DFT results

HgMgSe2 (Pmc2_1), (001) plane strained biaxially by +3.6% | MS2 | calculated energy gap: 0.90 eV
LaSbO4 (I4_1/a) | HISS | stiffness matrix element C13: 80.62 GPa | stiffness matrix element C33: 183.3 GPa | stiffness matrix element C44: 46.15 GPa | ν_H: 0.328 | speed of sound (longitudinal, polycrystalline): 5.569 km/s | v_t (polycrystal): 2.817 km/s
α-B (R-3m), at 5 GPa | r2SCAN meta-GGA (remark: without LO-TO splitting) | highest-frequency Γ mode without LO–TO splitting: 1221 cm⁻¹
LaTiTaO6 (P-31c), (0001) plane strained biaxially by +0.5% | DFT (PBEsol) | average volume per atom: 13.4 Å³/atom
TiSnO4 (I-4m2), (001) plane strained biaxially by +1.5% | DFT (PBEsol) (remark: without LO-TO splitting) | highest-frequency Γ mode without LO–TO splitting: 726 cm⁻¹
Ag3In2Ge (P6/mmm) | OFR2 | average volume per atom: 21.6 Å³/atom
Ta2VRh (P4/mmm) | r2SCAN meta-GGA | average volume per atom: 15.6 Å³/atom
HfTiSi2O8 (C222), -0.75% [010] uniaxial strain | PET-MAD-S 1.6+D3(BJ) (machine-learned potential) | average volume per atom: 10.5 Å³/atom
CdLa2PbO6 (R3) | r2SCAN meta-GGA | average volume per atom: 15.3 Å³/atom
Ba2ScLiO4 (P4/mmm) | DFT (PBEsol) | average volume per atom: 16.7 Å³/atom
Hg5Se4Te (R3m) | r2SCAN-L | formation enthalpy: -0.16 eV per atom
CdHgZn2S4 (R3m), -1.5% [11-20] uniaxial strain | MACE-MPA-0 (machine-learned potential) | average volume per atom: 23.2 Å³/atom
V3C (Cmcm) | r2SCAN meta-GGA | average volume per atom: 10.7 Å³/atom
Ag2HgGeS4 (I-42m) | r2SCAN meta-GGA | lowest zone-center optical phonon frequency (negative if imaginary): 21.97 cm⁻¹
SiS (Cmc2_1), (010) plane strained biaxially by +3% | HSE06+D3(BJ) (remark: doubtful) | calculated min. direct gap: 0.678 eV
Ti2Ta3 (C2/m) | r2SCAN+SOC | average volume per atom: 17.7 Å³/atom
TiAg2 (P6/mmm) | EAM (force field) | stiffness matrix element C44: 16.19 GPa | ν_H: 0.376 | speed of sound (longitudinal, polycrystalline): 4.388 km/s | v_t (polycrystal): 1.957 km/s | Θ_D (elastic): 251.9 K
Ag3CuIn2 (Pm) | DFT (PBEsol) | DOS within ~0.2 eV of E_F: 0.265 states/eV per atom | polycrystalline shear modulus in the Voigt-Reuss-Hill approximation: 33.11 GPa | Young's modulus E in the Hill approximation: 89.51 GPa | ν_H: 0.352 | speed of sound (longitudinal, polycrystalline): 3.841 km/s | v_t (polycrystal): 1.838 km/s
Ta4CN (C2/m) | r2SCAN meta-GGA | DOS within ~0.2 eV of E_F: 0.378 states/eV per atom | directionally averaged bare plasma frequency: 5.553 eV | bulk resistivity × MFP, directional mean: 11.26 10⁻¹⁶ Ω m²
NbW5Mo2 (I4/mmm) | PET-OMAD-S (machine-learned potential) | polycrystalline shear modulus in the Voigt-Reuss-Hill approximation: 103.2 GPa | Young's modulus E in the Hill approximation: 274.5 GPa | stiffness matrix element C11: 416.3 GPa | stiffness matrix element C12: 195.3 GPa | stiffness matrix element C13: 193.6 GPa | stiffness matrix element C33: 417.4 GPa
CdZn3S3Te (P3m1), at p = 1 GPa | DD-RSH-CAM | calculated min. direct gap: 1.579 eV
rhombohedral WS2 | CHGNet 0.3.0+D3(BJ) (machine-learned potential) | average volume per atom: 17.7 Å³/atom [observed: volume 17.74 Å³/atom (diffraction)]
MoSTe (R3m), (0001) plane strained biaxially by +2% | r2SCAN+D3(BJ) | energy difference ΔE with respect to the unstrained lattice: 10.29 meV per atom | mean in-plane normal stress in the tension-positive convention: 3.932 GPa
SrCaPt3Zn (R3m) | DFT (PBEsol) | lowest zone-center optical phonon frequency (negative if imaginary): 75.57 cm⁻¹
Co2LiSn (Fm-3m) | PBEsol+DMFT | maximum long-time d-shell magnetic moment in the paramagnetic phase: 0.256 Bohr magnetons | largest instantaneous d-electron local moment: 1.394 Bohr magnetons | QP mass enhancement: 1.648
rock salt CdO | TM | DOS within ~0.2 eV of E_F: 0.242 states/eV per atom | avg. Fermi velocity v_F: 2.190 10⁵ m/s
In2SnSi3O11 (P1) | r2SCAN+rVV10 | conduction-band effective mass: 0.49 mₑ
Sr2YLuAg2Se6 (Cm) | HISS+SOC | calculated min. direct gap: 1.873 eV
Ga4BiSb3 (P-43m) | PET-MAD-S 1.6 (machine-learned potential) | average volume per atom: 29.7 Å³/atom
AgBiF4 (I41/amd) | PBEsol+D3 | formation enthalpy: -2.03 eV per atom
Sc6Al2CN (Fm-3m), +2.4% uniaxial strain along [111], other dimensions held | r2SCAN meta-GGA | electron-phonon resistivity at 300 K: 23.1 uOhm cm
LaCoSi2 (Cmcm) | HSE06 hybrid DFT | net magnetic moment μ: 0.20 μB per atom